Relaxed structures from a DFT study of S on O's site in PbZrO3 (Pbam)

They can include metastable forms and reference structures, such as a clean host or a free molecule. Learned potentials proposed many of the starting structures, and made any amorphous part.

A periodic cell (O47Pb16SZr16, charge -4), relaxed in r2SCAN with forces of up to 0.15 eV/Å left:
80
Lattice="-5.9157 0 8.2202 5.9157 0 8.2202 0 11.8259 0" pbc="T T T"
O -0.075 2.977 1.541
O 0.069 8.747 1.703
Zr -1.357 7.393 2.023
O -0.053 5.793 2.218
S -0.072 11.742 2.291
Pb 1.696 1.535 3.878
Pb -1.806 4.604 4
O -1.517 1.98 4.112
O 1.527 4.008 4.086
O -1.588 7.646 4.089
O 1.562 9.922 4.137
Pb 1.741 7.221 4.173
Pb -1.479 10.296 4.524
O 2.947 5.874 5.809
O -2.954 5.927 5.897
O 0.048 5.916 5.923
O -2.923 11.799 5.924
O -0.129 11.693 5.992
Zr -1.526 1.534 6.09
Zr 1.565 10.357 6.119
O 3.182 11.61 6.075
Zr 1.456 4.364 6.159
Zr -1.38 7.343 6.181
O -3.083 8.78 6.197
O 3.054 3.033 6.34
O -0.162 8.979 6.294
O 2.733 8.654 6.435
O 0.035 2.893 6.523
O -2.891 3.028 6.464
Pb -4.181 7.435 8.048
Pb 4.301 4.342 8.091
Pb -1.657 4.439 8.12
O -1.349 1.112 8.236
Pb 1.209 1.487 8.217
O -4.105 4.819 8.246
O 1.634 4.764 8.211
O 4.098 7.02 8.243
O -1.672 7.07 8.217
Pb -1.252 10.452 8.165
O 1.241 10.645 8.233
Pb 4.601 10.68 8.152
O 3.992 1.372 8.255
Pb 1.8 7.467 8.273
O -4.047 10.428 8.26
Pb -4.598 1.267 8.466
O 0.238 2.744 10.101
O -2.433 3.452 10.061
O -3.077 8.446 10.078
O -0.102 8.955 10.139
O 3.098 3.372 10.17
Zr -4.449 4.328 10.231
O 2.819 8.744 10.153
Zr -1.678 1.495 10.255
Zr 4.164 1.726 10.273
Zr 1.375 4.508 10.264
Zr -1.384 7.378 10.318
Zr -4.187 10.037 10.291
Zr 1.559 10.366 10.283
O -0.187 5.76 10.419
O 2.707 0.252 10.533
O -2.709 11.484 10.532
O -0.042 0.002 10.618
O 2.847 6.013 10.622
O -3.021 5.899 10.794
Pb 1.225 1.451 12.119
Pb -1.721 4.477 12.204
Pb -1.233 10.454 12.233
O -1.601 1.794 12.333
O 1.492 10.031 12.335
O 1.531 4.229 12.366
O -1.542 7.646 12.375
Pb 1.849 7.565 12.367
O 0.064 0.088 13.643
Zr -1.426 1.452 14.44
Zr 1.425 4.412 14.4
Zr -1.423 7.413 14.405
O 0.003 5.935 14.463
Zr 1.394 10.471 14.463
O -0.095 8.96 14.648
O 0.012 2.946 14.726

A periodic cell (O47Pb16SZr16, charge -4, atomic moments summing to 1.2 μB), relaxed in r2SCAN with forces of up to 0.20 eV/Å left:
80
Lattice="-5.9157 0 8.2202 5.9157 0 8.2202 0 11.8259 0" pbc="T T T"
O 0.027 8.788 1.649
O 0.013 2.956 1.657
Zr 1.408 4.418 2.012
Zr -1.394 7.419 2.024
O -0.045 5.862 2.236
S -0.035 11.768 2.283
Pb -1.826 4.638 4.012
O -1.609 1.991 4.122
O 1.588 4.006 4.084
O -1.597 7.663 4.085
O 1.611 9.896 4.122
Pb 1.758 1.539 4.165
Pb 1.799 7.245 4.171
Pb -1.522 10.334 4.515
O 2.988 5.841 5.831
O -0.039 11.784 5.836
O -2.909 5.898 5.902
O 0.079 5.954 5.915
O 3.07 11.709 5.985
O -2.901 11.782 5.958
Zr -1.518 1.528 6.102
Zr 1.545 10.348 6.13
Zr 1.431 4.386 6.162
Zr -1.377 7.359 6.18
O -3.088 8.761 6.209
O -0.178 9.02 6.267
O 3.033 3.014 6.374
O 2.75 8.667 6.44
O -2.916 2.999 6.534
O -0.004 2.95 6.501
Pb 4.213 4.4 8.035
Pb -4.199 7.427 8.015
O -1.234 1.072 8.213
Pb 1.233 1.473 8.21
Pb -1.724 4.38 8.178
O -4.134 4.835 8.241
O 1.653 4.799 8.202
O 4.095 7.026 8.231
O -1.645 7.088 8.21
Pb -1.339 10.425 8.24
O 1.228 10.674 8.222
O 4.024 1.301 8.269
Pb 1.78 7.461 8.271
O -4.001 10.463 8.254
Pb 4.584 10.652 8.276
Pb -4.49 1.199 8.408
O -3.111 8.419 10.049
O 0.17 2.781 10.12
O -2.606 3.319 10.094
O 3.098 3.356 10.071
Zr -1.724 1.421 10.25
O 2.772 8.72 10.153
O -0.124 8.975 10.164
Zr 4.214 1.757 10.284
Zr 1.37 4.492 10.266
Zr -1.388 7.364 10.301
Zr -4.204 10.018 10.298
Zr 1.56 10.408 10.275
O -0.14 5.798 10.423
O -2.611 11.349 10.49
O -0.018 0.008 10.637
O 2.711 0.285 10.553
O 2.875 5.995 10.604
O -2.98 5.877 10.75
Pb 1.229 1.453 12.116
Pb -1.752 4.382 12.211
Pb -1.254 10.418 12.24
O 1.614 4.212 12.348
O 1.552 10.045 12.338
O -1.637 1.775 12.354
Pb 1.833 7.617 12.367
O -1.606 7.66 12.365
O 0.043 0.061 13.646
Zr 1.425 4.413 14.386
O 0.031 5.949 14.434
Zr -1.413 7.404 14.391
Zr -1.356 1.426 14.491
Zr 1.359 10.464 14.482
O -0.036 3.02 14.585
O -0.038 8.892 14.592

A periodic cell (O47Pb16SZr16, charge -3, atomic moments summing to 0.6 μB), relaxed in r2SCAN with forces of up to 0.12 eV/Å left:
80
Lattice="-5.9157 0 8.2202 5.9157 0 8.2202 0 11.8259 0" pbc="T T T"
O 0.013 2.938 1.615
O 0.047 8.78 1.671
Zr 1.404 4.421 2.006
Zr -1.389 7.434 2.024
O -0.077 5.832 2.216
S -0.055 11.747 2.288
Pb -1.814 4.627 4.014
Pb 1.704 1.543 4.105
O -1.578 1.98 4.118
O 1.546 3.983 4.072
O -1.605 7.667 4.084
O 1.61 9.923 4.128
Pb 1.796 7.269 4.177
Pb -1.47 10.327 4.503
O 2.976 5.844 5.819
O -2.938 5.919 5.875
O 0.055 5.94 5.921
O -0.03 11.788 5.853
O 3.095 11.69 6.003
O -2.891 11.775 5.951
Zr -1.518 1.537 6.104
Zr 1.55 10.343 6.138
Zr 1.424 4.398 6.156
Zr -1.389 7.358 6.185
O -3.104 8.749 6.211
O 3.018 2.995 6.308
O -0.188 9.026 6.272
O 2.732 8.65 6.439
O 0.036 2.906 6.484
O -2.894 3.025 6.501
Pb 4.216 4.399 8.059
Pb -4.2 7.443 8.054
O -1.291 1.075 8.226
Pb 1.281 1.475 8.175
Pb -1.719 4.398 8.187
O -4.115 4.846 8.239
O 1.666 4.755 8.204
O 4.094 6.997 8.233
O -1.67 7.081 8.215
Pb -1.305 10.428 8.222
O 1.237 10.695 8.225
Pb 4.622 10.675 8.229
O 4.009 1.361 8.256
Pb 1.788 7.456 8.289
O -4.037 10.42 8.252
Pb -4.585 1.211 8.446
O 0.207 2.746 10.126
O -2.596 3.298 10.079
O 3.129 3.395 10.126
O -3.1 8.421 10.088
O 2.828 8.776 10.092
O -0.104 8.961 10.13
Zr -1.617 1.444 10.252
Zr 4.199 1.755 10.284
Zr 1.37 4.491 10.277
Zr -1.376 7.37 10.309
Zr -4.18 10.035 10.294
Zr 1.549 10.385 10.29
O -0.178 5.759 10.412
O 2.721 0.268 10.515
O -2.647 11.435 10.472
O 2.828 6.034 10.616
O -0.017 11.823 10.663
O -2.999 5.871 10.761
Pb 1.273 1.432 12.146
Pb -1.765 4.422 12.209
O -1.648 1.754 12.333
O 1.546 10.032 12.336
Pb -1.274 10.456 12.27
O 1.575 4.205 12.358
Pb 1.839 7.546 12.387
O -1.583 7.652 12.373
O 0.053 0.062 13.666
Zr 1.424 4.412 14.395
O 0.024 5.953 14.434
Zr -1.414 7.413 14.403
Zr 1.413 10.442 14.449
Zr -1.4 1.457 14.453
O 0.008 2.954 14.664
O -0.1 8.971 14.653

A periodic cell (O47Pb16SZr16, charge -1, atomic moments summing to 0.5 μB), relaxed in r2SCAN with forces of up to 0.15 eV/Å left:
80
Lattice="-5.9157 0 8.2202 5.9157 0 8.2202 0 11.8259 0" pbc="T T T"
O -0.104 3.092 1.661
O -0.121 8.981 1.8
Zr 1.406 4.427 2.077
Zr -1.378 7.389 2.066
O 0.143 6.028 2.221
S 0.192 0.217 2.486
O -1.789 1.978 4.101
O 1.683 4.116 4.109
Pb -1.756 4.544 4.116
O -1.592 7.707 4.109
O 1.483 9.861 4.099
Pb 1.77 7.377 4.21
Pb -1.292 10.379 4.2
Pb 1.586 1.585 4.54
O -0.079 11.773 5.748
O -2.876 5.833 5.854
O 3.022 5.864 5.862
O 0.107 6.04 5.905
O -2.968 11.799 5.871
O 3.04 11.712 5.964
Zr -1.542 1.513 6.133
Zr 1.539 10.32 6.127
Zr 4.45 1.461 6.201
Zr 1.397 4.498 6.216
Zr -1.407 7.39 6.175
Zr -4.385 10.315 6.18
O -0.03 3.002 6.27
O 3.028 3.05 6.448
O -3.109 8.723 6.363
O 2.745 8.678 6.382
O -0.154 9.004 6.367
O -2.972 2.936 6.566
Pb 1.297 1.388 8.044
Pb -4.2 7.321 8.135
O -1.196 1.112 8.198
O 4.462 1.157 8.236
Pb 4.196 4.412 8.151
O -4.188 4.828 8.231
O 1.599 4.89 8.226
O -1.687 7.048 8.213
O 4.151 7.112 8.237
Pb -1.231 10.346 8.201
O -4.605 10.566 8.231
O 1.205 10.698 8.224
Pb -1.799 4.321 8.324
Pb 1.752 7.442 8.262
Pb 4.784 10.319 8.318
Pb -4.64 1.604 8.377
O -3.063 2.796 9.869
O 2.943 3.193 9.873
O -3.177 8.44 10.057
O 2.771 8.756 10.104
O -0.254 9.093 10.06
Zr 4.148 1.669 10.248
O -0.171 3.114 10.175
Zr -1.483 1.445 10.293
Zr 1.35 4.463 10.293
Zr -1.388 7.338 10.276
Zr -4.177 10.137 10.258
Zr 1.506 10.375 10.296
O -2.662 11.504 10.324
O -2.712 5.635 10.521
O 0.219 6.14 10.513
O 2.902 0.041 10.565
O 3.027 5.902 10.642
O 0.048 0.07 10.764
O -1.694 1.792 12.337
O 1.679 4.094 12.34
Pb 1.812 7.4 12.256
O -1.621 7.68 12.333
O 1.321 9.972 12.339
Pb -1.194 10.403 12.314
Pb 1.468 1.361 12.417
Pb -1.76 4.426 12.402
O 0.037 0.045 14.065
O 0.069 5.978 14.286
Zr 1.431 4.423 14.379
Zr -1.406 7.402 14.387
O 0.021 2.944 14.643
O -0.179 9.022 14.648

A periodic cell (O47Pb16SZr16, charge +1, atomic moments summing to 0.8 μB), relaxed in r2SCAN with forces of up to 0.12 eV/Å left:
80
Lattice="-5.9157 0 8.2202 5.9157 0 8.2202 0 11.8259 0" pbc="T T T"
O 0.239 2.668 1.871
O 0.336 8.471 1.871
Zr 1.38 4.435 2.049
Zr -1.386 7.414 2.059
O -0.272 5.642 2.192
S -0.526 11.27 2.566
Pb -1.768 4.506 4.043
Pb 1.091 1.565 4.139
O -1.417 1.907 4.079
O 1.637 4.12 4.071
O -1.688 7.799 4.092
O 1.873 9.936 4.079
Pb 1.709 7.354 4.16
Pb -1.648 10.176 4.717
O 2.947 5.9 5.843
O -3.007 5.966 5.793
O -0.003 11.791 5.78
O -0.04 5.867 5.892
O 3.068 11.74 6.022
Zr 1.515 10.358 6.118
O -2.893 11.781 6.076
Zr -1.538 1.515 6.152
Zr 4.402 1.493 6.169
O 0.179 2.799 6.226
Zr 1.402 4.446 6.17
Zr -1.424 7.312 6.225
O -0.122 8.958 6.215
Zr -4.482 10.36 6.238
O 3.131 3.088 6.276
O -2.83 3.061 6.432
O -3.005 8.851 6.358
O 2.832 8.758 6.481
Pb 4.184 4.543 8.127
O 4.679 1.148 8.244
O -1.17 1.241 8.208
Pb -4.681 1.517 8.209
O -4.19 4.718 8.212
O 1.697 4.708 8.203
O -1.64 6.963 8.211
O 4.228 7.029 8.216
Pb 4.527 10.413 8.177
O 1.279 10.663 8.187
Pb 1.239 1.479 8.255
Pb -1.757 4.344 8.25
Pb 1.8 7.573 8.3
O -4.772 10.648 8.256
Pb -4.15 7.314 8.362
Pb -1.169 10.379 8.391
O -2.767 8.899 9.775
O 3.038 8.965 9.872
O 0.279 2.703 10.121
O -2.74 3.148 10.067
O 3.204 3.348 10.068
O 0.083 8.818 10.059
O 2.581 0.401 10.245
Zr 4.219 1.666 10.243
O -3.088 0.085 10.283
Zr -1.562 1.452 10.268
Zr 1.378 4.492 10.269
Zr -1.374 7.365 10.297
Zr -4.211 10.175 10.254
Zr 1.546 10.406 10.307
O -3.213 6.134 10.44
O -0.21 5.721 10.469
O -0.19 11.629 10.508
O 2.774 6.093 10.613
Pb 1.167 1.522 12.255
O -1.334 1.789 12.312
O 1.601 4.064 12.318
O -1.73 7.735 12.301
O 1.768 10.141 12.322
Pb -1.808 4.345 12.393
Pb 1.783 7.405 12.409
Pb -1.439 10.355 12.487
O 0.025 0.011 14.062
O -0.051 5.865 14.21
Zr 1.412 4.432 14.357
Zr -1.44 7.372 14.359
O -0.148 8.987 14.398
O 0.143 2.838 14.62

A periodic cell (O47Pb16SZr16, charge +3, atomic moments summing to 0.8 μB), relaxed in r2SCAN with forces of up to 0.12 eV/Å left:
80
Lattice="-5.9157 0 8.2202 5.9157 0 8.2202 0 11.8259 0" pbc="T T T"
O -0.323 9.155 1.902
O 0.231 2.699 1.955
S 1.16 1.347 2.148
Zr -1.432 7.376 2.05
O -0.002 5.897 2.167
O -1.394 1.611 4.052
O 1.658 4.052 4.12
Pb -1.816 4.471 4.104
O -1.635 7.77 4.101
O 1.211 10.165 4.063
Pb 1.79 7.351 4.214
Pb -1.204 10.142 4.21
Pb 1.442 1.574 4.817
O -2.909 5.868 5.772
O 3.006 5.854 5.824
O 0.061 5.99 5.947
O 0.031 0.049 6.021
Zr -1.558 1.425 6.075
O 2.944 11.804 6.053
Zr 4.4 1.449 6.244
Zr 1.406 4.499 6.18
Zr -1.443 7.355 6.184
Zr 1.509 10.314 6.166
O -2.968 11.759 6.184
O 0.113 2.861 6.33
O 2.717 8.675 6.331
O -0.272 9.068 6.25
O -2.862 3.011 6.39
O 3.03 2.993 6.377
O -3.171 8.678 6.364
Pb -4.517 1.299 7.627
Pb 4.139 4.473 8.13
Pb -4.214 7.316 8.117
O -1.305 1.248 8.242
Pb -1.718 4.284 8.164
O -4.115 4.787 8.225
O 1.771 4.801 8.223
O -1.776 7.041 8.221
O 4.107 7.063 8.222
Pb 1.729 7.449 8.227
Pb 4.635 10.312 8.176
Pb -1.26 10.366 8.202
O 1.167 10.518 8.217
O 4.74 1.102 8.278
O -4.785 10.655 8.253
Pb 1.066 1.422 8.367
O 3.104 3.087 10.021
O -3.202 8.617 10.048
O 0.155 2.818 10.135
O -2.63 3.272 10.077
O 2.696 8.653 10.09
O -0.302 9.074 10.153
Zr -4.343 10.158 10.23
Zr -1.673 1.448 10.286
Zr 4.206 1.502 10.255
Zr -4.39 4.549 10.304
Zr 1.392 4.452 10.279
Zr -1.426 7.354 10.27
Zr 1.516 10.315 10.269
O 2.982 11.75 10.321
O 0.029 5.949 10.437
O -2.83 11.549 10.398
O 0.029 0.08 10.497
O -2.968 5.938 10.729
O 2.993 5.887 10.67
Pb 1.06 1.487 12.19
Pb -1.221 10.284 12.176
O -1.421 1.72 12.341
O 1.631 4.104 12.321
Pb -1.76 4.348 12.321
Pb 1.775 7.348 12.272
O -1.642 7.772 12.335
O 1.292 10.056 12.327
O 0.101 0.109 14.166
O 0.068 5.985 14.316
Zr 1.412 4.44 14.366
Zr -1.418 7.38 14.36
Zr 1.481 10.253 14.358
O 0.053 2.924 14.563
O -0.217 9.02 14.633

A periodic cell (O47Pb16SZr16, charge +4), relaxed in r2SCAN with forces of up to 0.26 eV/Å left:
80
Lattice="-5.9157 0 8.2202 5.9157 0 8.2202 0 11.8259 0" pbc="T T T"
O -0.371 9.228 1.805
O 0.089 2.838 1.892
O 0.043 0.025 2.509
S 0.947 6.588 2.774
Pb -1.259 10.405 3.932
O -1.438 7.531 4.033
O -1.375 1.814 4.123
O 1.798 4.04 4.111
Pb -1.826 4.308 4.138
O 1.454 9.893 4.093
Pb 1.163 1.407 4.179
Pb 1.835 7.844 4.746
O -0.101 11.702 5.739
O -3.139 6.057 5.866
O 2.82 0.156 6.034
O 2.61 6.231 6.019
O -3.125 0.169 6.08
Zr 1.417 4.402 6.107
O -0.236 5.62 6.131
Zr -1.438 7.325 6.08
Zr -4.336 10.322 6.102
Zr -1.534 1.453 6.175
Zr 4.39 1.471 6.177
O 0.252 8.559 6.211
O -2.661 3.209 6.297
O 3.315 3.27 6.349
O 2.958 8.93 6.337
Zr 1.485 10.485 6.274
O 0.274 2.712 6.363
O -2.885 8.892 6.433
Pb -1.528 4.455 8.049
Pb -4.098 7.434 8.044
Pb -4.656 1.355 8.106
Pb 4.679 10.372 8.071
O -1.16 1.125 8.207
O 4.751 1.146 8.221
O -4.271 4.665 8.24
O 1.727 4.674 8.205
O -1.734 6.975 8.211
O 4.27 7.037 8.214
Pb 1.62 7.266 8.156
O 1.14 10.645 8.238
O -4.771 10.703 8.165
Pb 1.241 1.586 8.282
Pb 4.155 4.368 8.323
Pb -1.44 10.36 8.412
O -3.085 8.842 9.815
O 0.163 2.809 10.038
O 3.083 3.033 10.061
O -2.684 3.078 10.05
O 2.687 8.706 10.082
O -0.244 8.978 10.127
Zr -4.335 4.094 10.233
Zr 4.301 7.592 10.208
Zr -4.429 10.327 10.223
O -2.925 11.76 10.24
Zr -1.485 1.413 10.269
Zr 4.373 1.451 10.283
Zr 1.387 4.429 10.278
Zr -1.487 7.443 10.256
Zr 1.491 10.39 10.288
O -0.065 5.928 10.428
O -3.497 6.166 10.387
O 3.045 11.703 10.43
O 2.952 5.924 10.517
O -0.024 11.788 10.651
Pb 1.653 7.208 12.211
O -1.364 1.844 12.33
O 1.636 4.137 12.324
O -1.906 7.605 12.317
O 1.34 10 12.324
Pb 1.209 1.512 12.438
Pb -1.169 10.36 12.366
Pb -1.665 4.245 12.452
O -0.105 11.739 14.044
O -0.168 5.736 14.156
Zr 1.423 4.423 14.434
Zr -1.345 7.349 14.427
O 0.292 2.691 14.479
O -0.028 8.86 14.529

A periodic cell (O47Pb16SZr16, charge +2), relaxed in r2SCAN with forces of up to 0.18 eV/Å left:
80
Lattice="-5.9157 0 8.2202 5.9157 0 8.2202 0 11.8259 0" pbc="T T T"
O 0.118 2.929 1.817
O -0.414 9.188 1.841
O 0.118 0.058 2.453
S 0.397 6.33 2.95
Pb -1.27 10.403 4.046
O -1.362 1.785 4.126
O 1.845 3.904 4.131
O -1.909 7.886 4.135
O 1.275 9.792 4.099
Pb 1.212 1.436 4.205
Pb -1.787 4.453 4.195
Pb 2.074 7.707 4.173
O 2.842 6.043 5.635
O -2.957 5.877 5.839
O -0.003 11.79 5.755
O 2.895 0.035 5.997
O -2.992 0.022 6.056
Zr 1.439 4.456 6.124
Zr -1.474 7.408 6.127
O 2.711 8.688 6.111
Zr -1.537 1.466 6.189
Zr 4.358 1.474 6.17
O -0.046 5.896 6.152
Zr -4.399 10.365 6.165
Zr 1.455 10.394 6.205
O 0.215 2.813 6.38
O -3.218 8.707 6.419
O -0.196 8.975 6.415
O -2.794 3.061 6.453
O 3.217 3.167 6.452
Pb 1.527 7.294 8.134
O -1.114 1.041 8.214
O 4.743 1.101 8.223
Pb -4.682 1.522 8.189
Pb 1.247 1.599 8.25
Pb -1.665 4.447 8.213
O 1.82 4.816 8.176
O 4.09 7.149 8.22
O -1.815 7.161 8.211
Pb -1.285 10.277 8.217
Pb 4.647 10.404 8.172
O -4.763 10.618 8.231
O 1.182 10.649 8.215
Pb 4.204 4.376 8.347
O -4.193 4.818 8.261
Pb -4.215 7.404 8.268
O -2.852 2.849 9.831
O 0.101 2.944 9.963
O 3.049 2.965 9.963
O 2.511 8.607 10.079
O -0.313 9.115 10.086
O 0.274 6.12 10.241
Zr -1.371 7.324 10.223
O -3.269 8.572 10.239
Zr -1.477 1.404 10.273
Zr 4.41 1.473 10.305
Zr -4.229 4.234 10.299
Zr 1.48 4.446 10.289
Zr 4.224 7.586 10.268
Zr -4.432 10.37 10.251
Zr 1.498 10.405 10.265
O -2.844 11.663 10.419
O 3.11 11.671 10.374
O -2.585 5.611 10.501
O 3.233 5.73 10.55
O 0.1 0.066 10.681
O -1.352 1.837 12.322
O 1.605 4.131 12.329
O -1.629 7.697 12.299
O 1.353 9.975 12.333
Pb -1.171 10.359 12.277
Pb 1.666 7.522 12.442
Pb 1.176 1.524 12.476
Pb -1.671 4.438 12.481
O -0.022 11.82 14.033
O -0.074 5.858 14.301
Zr 1.438 4.454 14.435
Zr -1.396 7.38 14.463
O 0.228 2.773 14.57
O -0.194 8.98 14.555

A periodic cell (O47Pb16SZr16, charge -1, atomic moments summing to 0.6 μB), relaxed in r2SCAN with forces of up to 0.12 eV/Å left:
80
Lattice="-5.9157 0 8.2202 5.9157 0 8.2202 0 11.8259 0" pbc="T T T"
O 0.341 2.684 1.84
O -0.162 8.972 1.763
Zr 1.476 10.276 2.05
S -0.023 5.913 2.267
O -0.108 11.754 2.361
Pb 1.182 1.305 4.044
Pb 1.751 7.305 4.048
O -1.322 1.789 4.106
O 1.799 3.923 4.115
Pb -1.714 4.499 4.08
O -1.707 7.854 4.129
O 1.293 10.053 4.111
Pb -1.229 10.309 4.116
O 3.005 5.875 5.75
O 0.048 0.053 5.831
O -0.039 5.833 5.782
O -2.936 5.896 5.81
O 2.977 11.8 6.009
Zr 4.374 1.478 6.14
Zr 1.464 4.402 6.118
Zr -1.4 7.366 6.141
O -2.891 11.76 6.065
Zr -1.506 1.456 6.154
Zr 4.45 7.389 6.199
Zr 1.526 10.346 6.17
Zr -4.365 10.352 6.165
O 0.122 2.893 6.442
O -2.816 3.029 6.423
O -3.188 8.681 6.361
O 2.793 8.765 6.383
O -0.25 9.079 6.363
O 3.094 3.044 6.477
Pb -4.721 1.407 8.14
Pb -1.617 4.41 8.083
O -1.144 1.087 8.229
O 4.708 1.158 8.228
Pb 1.267 1.502 8.182
Pb 4.245 4.422 8.206
O -4.031 4.76 8.234
O 1.779 4.821 8.204
O -1.778 7.059 8.199
O 4.144 7.08 8.209
Pb 1.54 7.329 8.22
Pb -1.252 10.283 8.175
Pb 4.693 10.333 8.241
O -4.696 10.665 8.211
O 1.137 10.736 8.219
Pb -4.239 7.338 8.278
O -2.526 3.122 9.939
O -0.104 8.956 9.968
O 0.334 2.71 10.104
O 3.276 3.237 10.058
O -3.131 8.698 10.093
Zr 4.077 7.612 10.232
O 3.118 9.373 10.15
Zr -1.523 1.367 10.272
Zr 4.367 1.478 10.277
Zr -4.217 4.181 10.266
Zr 1.46 4.45 10.283
O -0.032 5.848 10.297
Zr -1.411 7.372 10.284
Zr 1.435 10.431 10.292
O -3.082 0.067 10.387
O 2.699 0.316 10.411
O -2.873 5.869 10.731
O -0.093 11.791 10.736
O 2.855 5.982 10.788
Pb 1.19 1.534 12.211
O -1.381 1.855 12.327
O 1.511 4.092 12.35
O -1.467 7.721 12.327
O 1.294 10.001 12.339
Pb -1.649 4.486 12.357
Pb -1.182 10.291 12.518
Pb 1.654 7.349 12.61
O 0.014 0.018 14.083
O 0.075 5.968 14.311
Zr 1.448 4.4 14.41
O -0.206 9.03 14.566
O 0.111 2.882 14.678

A periodic cell (O47Pb16SZr16, charge -2), relaxed in r2SCAN with forces of up to 0.11 eV/Å left:
80
Lattice="-5.9157 0 8.2202 5.9157 0 8.2202 0 11.8259 0" pbc="T T T"
O 0.294 2.739 1.816
O -0.142 9.004 1.841
S -0.009 5.983 2.266
O -0.056 11.805 2.305
Pb 1.188 1.261 4.036
Pb 1.752 7.353 4.028
Pb -1.27 10.227 4.038
O -1.301 1.752 4.11
O 1.785 3.934 4.135
Pb -1.656 4.579 4.099
O 1.348 10.15 4.113
O -1.706 7.854 4.153
O -0.043 5.838 5.7
O -2.894 5.877 5.818
O 3.035 5.864 5.785
O 0.177 0.192 5.944
O 3.031 11.777 6.034
Zr -1.492 1.47 6.143
Zr 4.392 1.471 6.14
Zr 1.45 4.45 6.146
O -2.843 11.747 6.098
Zr -1.346 7.392 6.214
Zr 4.436 7.411 6.205
Zr 1.537 10.342 6.165
Zr -4.351 10.36 6.153
O -3.183 8.685 6.339
O 2.802 8.771 6.336
O -0.292 9.178 6.3
O -2.833 3.013 6.459
O 0.083 2.968 6.499
O 3.087 3.038 6.472
Pb 1.261 1.486 8.121
Pb -1.65 4.405 8.098
O -1.14 1.074 8.233
O 4.695 1.145 8.228
Pb -4.733 1.423 8.162
Pb 4.226 4.412 8.199
O -4.057 4.785 8.244
O 1.792 4.828 8.214
O -1.917 7.066 8.214
O 4.304 7.226 8.22
Pb 4.716 10.319 8.248
Pb -1.278 10.358 8.156
O -4.678 10.628 8.199
O 1.17 10.681 8.225
Pb -4.326 7.334 8.261
Pb 1.361 7.401 8.386
O -2.591 3.075 9.912
O 3.253 3.218 10.029
O -0.171 8.985 9.981
O 0.307 2.741 10.105
O -3.17 8.666 10.147
O 0.038 5.935 10.239
Zr 3.993 7.637 10.205
Zr -1.498 1.374 10.278
Zr 4.355 1.48 10.275
Zr -4.24 4.196 10.283
Zr 1.472 4.453 10.288
Zr -1.447 7.371 10.271
O 3.29 9.544 10.33
Zr -4.433 10.282 10.263
Zr 1.456 10.364 10.269
O -3.02 0.034 10.36
O 2.69 0.334 10.415
O -0.038 11.792 10.711
O -2.843 5.832 10.757
O 2.91 5.931 10.822
Pb 1.228 1.5 12.157
O -1.384 1.846 12.326
O -1.48 7.724 12.314
O 1.307 10.005 12.332
O 1.478 4.096 12.355
Pb -1.675 4.48 12.409
Pb -1.17 10.268 12.499
Pb 1.695 7.353 12.638
O 0.064 0.057 14.085
O 0.091 5.982 14.31
Zr 1.452 4.406 14.4
O -0.201 9.056 14.505
O 0.09 2.917 14.726

A periodic cell (O47Pb16SZr16, charge +4), relaxed in r2SCAN with forces of up to 0.16 eV/Å left:
80
Lattice="-5.9157 0 8.2202 5.9157 0 8.2202 0 11.8259 0" pbc="T T T"
O 0.041 2.909 1.829
O -0.234 9.061 1.817
Zr 1.427 10.453 2.079
O 0.037 0.041 2.447
O -1.367 1.829 4.121
O 1.616 4.226 4.074
O -1.335 7.464 4.079
O 1.333 9.979 4.127
Pb -1.808 4.426 4.151
Pb -1.181 10.347 4.172
Pb 1.131 1.448 4.269
Pb 1.439 7.54 4.787
O -0.078 11.768 5.767
O -2.993 5.925 5.942
O -3.055 0.078 6.011
O 2.818 0.12 6.019
O 2.939 5.918 6.012
O -3.064 8.789 6.12
Zr 4.369 1.421 6.162
Zr -1.563 1.463 6.179
Zr 1.413 4.398 6.165
O -0.088 5.79 6.224
Zr -1.468 7.386 6.188
Zr 1.531 10.399 6.222
O 3.215 3.163 6.273
O 0.229 2.736 6.359
O -2.727 3.15 6.391
O 2.862 8.824 6.407
O -0.116 8.941 6.373
Pb -4.402 7.283 7.606
Pb -1.661 4.509 8.043
Pb -4.74 1.398 8.121
Pb 4.708 10.261 8.125
O -1.168 1.077 8.219
O 4.734 1.128 8.216
O -4.259 4.744 8.243
O 1.746 4.691 8.226
O -1.735 7.104 8.242
O 4.267 7.097 8.248
Pb 1.737 7.232 8.211
Pb -1.268 10.331 8.171
O -4.735 10.704 8.196
O 1.122 10.689 8.245
Pb 1.232 1.542 8.269
Pb 4.145 4.399 8.289
O -2.789 2.992 10.029
O 3.05 2.984 10.01
O 0.142 2.83 10.059
O -3.436 8.474 10.058
O -0.352 9.093 10.073
Zr -4.345 4.105 10.217
O 2.651 8.634 10.185
Zr -1.494 1.388 10.278
Zr 4.346 1.449 10.293
Zr 1.443 4.38 10.289
S -4.368 7.206 10.341
Zr -1.304 7.364 10.261
Zr 4.3 7.548 10.271
Zr 1.489 10.412 10.285
O 0.148 6.016 10.361
O -2.832 11.628 10.372
O 3.172 5.766 10.474
O -3.229 6.08 10.498
O 2.993 11.733 10.45
O 0.042 0.024 10.687
O -1.375 1.849 12.321
O 1.7 4.126 12.332
Pb 1.658 7.442 12.325
O -1.561 7.67 12.294
O 1.223 9.917 12.304
Pb -1.24 10.284 12.272
Pb 1.175 1.485 12.361
Pb -1.775 4.274 12.568
O -0.063 11.78 14.028
O 0.017 5.898 14.233
Zr -1.465 7.36 14.336
Zr 1.506 10.374 14.325
Zr 1.421 4.367 14.394
O 0.203 2.754 14.519
O -0.11 8.922 14.631
